Computed values

formula & symmetry & case & observed & functional & average volume per atom [Å3/atom] \\
\hline
In5Ga2N7 & R3m & - & - & DFT-PBEsol & 14.3 \\
Cs2K3NaH4Br2 & Amm2 & - & - & DFT (LDA) & 28.8 \\
BSi$_{2}$As & I$\bar{4}$2d & - & - & DFT-PBEsol & 16.1 \\
Cs$_{2}$Al$_{2}$P$_{2}$S & C2/m & -1% (001) biaxial strain & - & DFT-r2SCAN & 27.6 \\
V5Si & Cmmm & at 4.5 GPa & - & DFT-PBEsol & 12.5 \\
Ga$_{4}$AlSb$_{4}$As & Imm2 & - & - & DFT (LDA) & 27.1 \\
Cu2Al2SO3 & Cm & - & - & SevenNet-0 (machine-learned potential) & 11.4 \\
HgZn3SeTe3 & P3m1 & - & - & Stillinger-Weber (force field) & 28.0 \\
Sr$_{2}$CuO$_{3}$ & Immm & - & volume 14.54 Å³/atom (diffraction) & DFT-PBEsol & 14.3 \\
Ti$_{4}$SeS & P$\bar{6}$m2 & - & - & revTPSS & 16.5 \\
delta′-NbN & - & - & volume 10.55 Å³/atom (diffraction) & mBEEF & 10.5 \\
CsCaP & P4/nmm & P = 8 GPa & - & MS-PBEl & 29.0 \\
Pb$_{2}$Mn$_{2}$S$_{3}$Te & Pm & - & - & DFT (LDA) & 24.1 \\
CsRbLa$_{2}$O$_{4}$ & P$\bar{6}$m2 & -1.5% (0001) biaxial strain & - & DFT-PBEsol & 19.5 \\
LaIrZn & P$\bar{6}$m2 & - & - & TM & 21.4 \\
ScCu$_{2}$Au$_{2}$Sn & Imm2 & - & - & r2SCAN+SOC & 17.1 \\